Computed values

| crystal | space group | case | observed | method | remark | result |
|---|---|---|---|---|---|---|
| HfSi2N4 | P21/m, no. 11 | in the unit cell of GeSi2N4 | - | DFT-PBEsol | - | nearest-neighbor distance averaged over all atoms 1.747 Å; average distance from the Hf site to its 4 nearest neighbors 1.990 Å |
| Na2Zn2CSe | P4mm, no. 99 | +1.2% axial strain in the [001] direction | - | DFT-PBEsol | - | length of lattice vector a 3.830 Å; density 4.248 g/cm³; nearest-neighbor distance averaged over all atoms 2.448 Å; min. Na–1NN distance 2.807 Å; average strain perpendicular to the loading direction -0.013 % |
| Ge2NF | Pmn21 | - | - | rev-vdW-DF2 | - | theoretical energy band gap 0.68 eV |
| Cd3H4O5 | P-3m1, no. 164 | - | - | rev-vdW-DF2 | - | CBM effective mass 0.25 m₀ |
| Na2TaBiO6 | P4/mmm, no. 123 | - | - | DFT-r2SCAN | - | theoretical energy band gap 0.00 eV |
| SnSi4C2Ge3 | Cm | +1% uniaxial strain along [001] | - | MS2 | - | near-Fermi-level density of states (DOS, window half-width ≈ 0.2 eV) 0.035 states/eV per atom |
| W3VS8 | P-6m2, no. 187 | - | - | PBE+D3(BJ) | - | E_f -0.96 eV atom⁻¹ |
| ZnSnN2 | Pca21, no. 29 | - | - | rev-vdW-DF2 | doubtful: it includes the strain energy of another functional's geometry | relative energy E_rel (reference: Pna21 ordering) 71.03 meV/atom |
| CoCuTe4 | P21/c, no. 14 | - | - | DFT-PBE | - | cell volume per atom 23.2 Å^3/atom |
| ZrTi5N6 | C2/m, no. 12 | +2.4% axial strain in the [100] direction | - | DFT-PBE | - | length of lattice vector a 16.22 Å; lattice parameter b 3.031 Å; c-axis length 5.277 Å; density 5.644 g/cm³; nearest-neighbor distance averaged over all atoms 2.123 Å; min. N–1NN distance 2.094 Å |
| CrOCl | P2/c, no. 13 | - | - | DFT (LDA) | doubtful | CBM effective mass 2.41 m₀ |
| KCrO2 | C2/m, no. 12 | - | - | DFT-PBEsol | - | length of lattice vector a 5.207 Å; lattice parameter b 3.050 Å; c-axis length 6.153 Å; density 4.370 g/cm³; nearest-neighbor distance averaged over all atoms 2.166 Å; β (conventional cell) 106.8 ° |
| Li2CuO2 | Immm, no. 71 | - | volume 9.85 Å³/atom (diffraction) | DFT-r2SCAN | - | cell volume per atom 9.7 Å^3/atom |
| BaGeZr2O6 | Pmm2, no. 25 | - | - | SevenNet-l3i5 (machine-learned potential) | - | lowest zone-centre optic mode frequency (negative when imaginary) -185.9 1/cm |
| Zr2Ti4NbN7 | R-3m, no. 166 | - | - | DFT (LDA) | - | cell volume per atom 10.0 Å^3/atom |
| HfTi3Si4 | P21/m | -0.75% uniaxial strain along [100] | - | DFT-r2SCAN | - | near-Fermi-level density of states (DOS, window half-width ≈ 0.4 eV) 0.351 states/eV per atom; E_strained − E_unstrained 0.798 meV/atom; stress along the uniaxial loading direction (positive for tension) -2.168 GPa |
| RbCuAlN2 | P-4m2, no. 115 | (001) plane strained biaxially by +1%, remaining dimensions unchanged | - | DFT-PBE | - | net magnetic moment μ 0.11 Bohr magnetons per atom |
| AlNbO4 | Pnc2, no. 30 | - | - | MACE-MPA-0 (machine-learned potential) | - | lowest zone-centre optic mode frequency (negative when imaginary) 124.7 1/cm |
| TaNbC | P3m1, no. 156 | uniaxial [1-100] strain of +2.4%, laterally clamped | - | DFT-PBE | - | near-Fermi-level density of states (DOS, window half-width ≈ 0.4 eV) 0.388 states/eV per atom; E_strained − E_unstrained 10.41 meV/atom; stress along the uniaxial loading direction (positive for tension) 9.711 GPa |
| Co6ZnGeC2 | P4/mmm, no. 123 | -1.6% biaxial strain parallel to (001) | - | DFT (LDA) | - | length of lattice vector a 3.590 Å; c-axis length 7.410 Å; density 8.965 g/cm³; nearest-neighbor distance averaged over all atoms 1.956 Å; min. C–1NN distance 1.802 Å; longest C–X distance (X = first-shell neighbor) 1.900 Å |
| PtNi2 | I4/mmm, no. 139 | uniaxial [110] strain of +1.6%, laterally clamped | - | PET-OMat-S (machine-learned potential) | - | E_strained − E_unstrained 3.082 meV/atom; stress along the uniaxial loading direction (positive for tension) 4.794 GPa |
| Mn5Si3 | P63/mcm, no. 193 | -1% axial strain in the [11-20] direction | - | RPBE | - | near-Fermi-level density of states (DOS, window half-width ≈ 0.4 eV) 1.149 states/eV per atom |
| Sr2ScNbO6 | Amm2 | - | - | DFT (LDA) | - | CBM effective mass 0.91 m₀ |
| WS3 | Imma, no. 74 | (010) plane strained biaxially by +2%, remaining dimensions unchanged | - | optB88-vdW | - | near-Fermi-level density of states (DOS, window half-width ≈ 0.2 eV) 0.570 states/eV per atom |
| Pb3HfSn2O9 | Cmmm | - | - | DFT-r2SCAN | - | cell volume per atom 13.7 Å^3/atom |
| InCuAl2O4 | P-6m2, no. 187 | in the unit cell of InCuGa2O4 | - | PET-OMAD-S (machine-learned potential) | without LO-TO splitting | highest-frequency Γ mode without LO–TO splitting 710 1/cm |
| SnO | Cmc21, no. 36 | - | - | rev-vdW-DF2 | - | directionally averaged hole effective mass (harmonic mean) 0.883 m₀ |
| K2SrSnCl6 | P4/mmm | - | - | DFT-PBE | - | E_f -1.81 eV atom⁻¹ |
| CoNiO4 | Amm2, no. 38 | - | - | TPSS | - | theoretical energy band gap 0.00 eV |
| LiAu7O4 | C2/m | - | - | PBE+D4 | - | directionally averaged hole effective mass (harmonic mean) 0.249 m₀ |
| CsSrBr3 | Pnma, no. 62 | +2% biaxial strain parallel to (001) | - | DFT-PBE | - | cell volume per atom 43.1 Å^3/atom |
| WTiSi2 | Pmc21, no. 26 | +1% axial strain in the [001] direction | - | DFT-PBEsol | - | near-Fermi-level density of states (DOS, window half-width ≈ 0.2 eV) 0.715 states/eV per atom; E_strained − E_unstrained 0.718 meV/atom; stress along the uniaxial loading direction (positive for tension) 1.670 GPa |